Simulation summary

When C2Hf4N3W (I4mm) is calculated with SevenNet-l3i5 (machine-learned potential) (remark: without LO-TO splitting), the highest Γ-point phonon frequency is 624 cm⁻¹.
When HgInSbSe (R3m) is calculated with WC (remark: without LO-TO splitting), the highest Γ-point phonon frequency is 192 cm⁻¹.
We ran PBEsol on antiperovskite AlCLu3 (Pm-3m) (at the lattice parameters of Lu3TlC) (remark: without LO-TO splitting) and found that its highest Γ-point phonon frequency is 372 cm⁻¹.
When intermetallic Co2AgSn4 (R-3m) is calculated with PET-OMat-S (machine-learned potential) (remark: without LO-TO splitting), the highest Γ-point phonon frequency is 196 cm⁻¹.
When lutetium molybdenum oxide (LuMoO4) (I4_1/amd) is calculated with MACE-MPA-0 (machine-learned potential) (remark: without LO-TO splitting), the highest Γ-point phonon frequency is 831 cm⁻¹.
We ran r2SCAN on intermetallic MnCo3 (P-6m2) (remark: doubtful; without LO-TO splitting) and found that its highest Γ-point phonon frequency is 295 cm⁻¹.
When a 2D sheet of MgSSeSn (both in-plane lattice constants changed by +2.25%) is calculated with vdW-DF-cx (remark: without LO-TO splitting), the highest Γ-point phonon frequency is 400 cm⁻¹.
We ran PBEsol on aluminum boride (AlB2) (P6/mmm) (at the lattice parameters of MgB2) (remark: without LO-TO splitting) and found that its highest Γ-point phonon frequency is 911 cm⁻¹. As measured, unstrained AlB2 (hexagonal AlB2-type, P6/mmm) has a highest zone-centre phonon of 980 cm⁻¹ (Raman scattering).
We ran EAM (force field) on intermetallic TiTaCo4Ni2 (Pmm2) (remark: without LO-TO splitting) and found that its highest Γ-point phonon frequency is 331 cm⁻¹.
When In4P4SZn (R3m) is calculated with SevenNet-0 (machine-learned potential) (remark: without LO-TO splitting), the highest Γ-point phonon frequency is 339 cm⁻¹.
We ran PBEsol on Ni3As2O8 (P-1) (remark: without LO-TO splitting) and found that its highest Γ-point phonon frequency is 824 cm⁻¹.
When intermetallic Zr3Mo5 (Im-3m) is calculated with SevenNet-l3i5 (machine-learned potential) (remark: without LO-TO splitting), the highest Γ-point phonon frequency is 255 cm⁻¹.
We ran PBEsol on GeO3Si (P2/c) (remark: without LO-TO splitting) and found that its highest Γ-point phonon frequency is 1165 cm⁻¹.
We ran PET-OMAD-S (machine-learned potential) on niobium vanadium oxide (NbVO5) (Cc) (remark: without LO-TO splitting) and found that its highest Γ-point phonon frequency is 941 cm⁻¹.
We ran HSE06 on Ca7O2Sb3 (I4/mmm) (remark: without LO-TO splitting) and found that its highest Γ-point phonon frequency is 330 cm⁻¹.
We ran PET-OMat-S (machine-learned potential) on ordered Mg0.25Zn0.75S0.25Te0.75 (Amm2) (remark: without LO-TO splitting) and found that its highest Γ-point phonon frequency is 293 cm⁻¹.
We ran GFN1-xTB (tight binding) on In3P2As (Immm) (remark: without LO-TO splitting) and found that its highest Γ-point phonon frequency is 296 cm⁻¹.
We ran PBEsol on intermetallic Nb2MoNi (Fm-3m) (remark: without LO-TO splitting) and found that its highest Γ-point phonon frequency is 227 cm⁻¹.
When magnesium indium nitride (Mg3InN3) (P6_3/mmc) is calculated with PET-OMat-S (machine-learned potential) (remark: without LO-TO splitting), the highest Γ-point phonon frequency is 682 cm⁻¹.
We ran PBEsol on ordered Mg0.2Cd0.4Zn0.4O (I-4m2) (remark: without LO-TO splitting) and found that its highest Γ-point phonon frequency is 564 cm⁻¹.
We ran PET-OMat-S (machine-learned potential) on ordered In0.5Ga0.5As (P3m1) (remark: without LO-TO splitting) and found that its highest Γ-point phonon frequency is 229 cm⁻¹.
We ran MACE-MPA-0 (machine-learned potential) on wurtzite Si0.5Ge0.5 (remark: without LO-TO splitting) and found that its highest Γ-point phonon frequency is 320 cm⁻¹. In the lab, Si0.5Ge0.5 (diamond-type random alloy, Fd-3m) shows a highest zone-centre phonon of 490 cm⁻¹ (film, 300 K, Raman scattering).
When intermetallic Ti2Nb2RuAl7 (Imm2) is calculated with PET-OMat-S (machine-learned potential) (remark: without LO-TO splitting), the highest Γ-point phonon frequency is 357 cm⁻¹.
We ran r2SCAN+D3(BJ) on C20H10N4S2 (P-1) (remark: without LO-TO splitting) and found that its highest Γ-point phonon frequency is 3320 cm⁻¹.